DFT results

When Co3 Nb1 Si4 (space group R3) is calculated with DFT-LDA, the volume per atom is 12.0 A^3/atom.

When Pb7 S2 Se2 Te3 (space group C2/m) is calculated with r²SCAN0, the volume per atom is 30.6 A^3/atom.

We ran DFT-LDA on Te1 Zn1 ((001) biaxial strain, ε = -1%) and found that its volume per atom is 26.5 A^3/atom. In the lab, unstrained Te1 Zn1 (F-43m) shows a volume of 28.22 Å³/atom (diffraction).

We ran GGA-PBEsol on K1 N1 O2 (space group Amm2) and found that its volume per atom is 15.7 A^3/atom. Measurements on K1 N1 O2 (Cm) find a volume of 18.41 Å³/atom (diffraction).

We ran r²SCAN+D3(BJ)-ATM on H5 K1 Rb4 (space group R-3m) and found that its volume per atom is 25.5 A^3/atom.

We ran N12 on Hf1 N4 Ti1 Zn2 (space group P2/m) and found that its volume per atom is 10.2 A^3/atom.

When MgZn3O4 (space group P3m1) (+1.5% uniaxial strain along [0001]) is calculated with r²SCAN, the volume per atom is 11.9 A^3/atom.

When P2Se3 (space group P-3m1) is calculated with r²SCAN+D3(BJ), the volume per atom is 20.9 A^3/atom.

We ran vdW-DF3-opt2 on Cs3SO4F (space group P-43m) and found that its volume per atom is 22.7 A^3/atom.

We ran HSE on N4 Ta1 Ti2 W1 (space group I4/mmm) and found that its volume per atom is 9.8 A^3/atom.

We ran GGA-PBEsol on As2 Cd1 P2 Pb1 Sr4 (space group Pm) and found that its volume per atom is 28.9 A^3/atom.

We ran GGA-PBEsol on HfSn3O8 (space group P-4m2) (-1% uniaxial strain along [001]) and found that its volume per atom is 13.8 A^3/atom.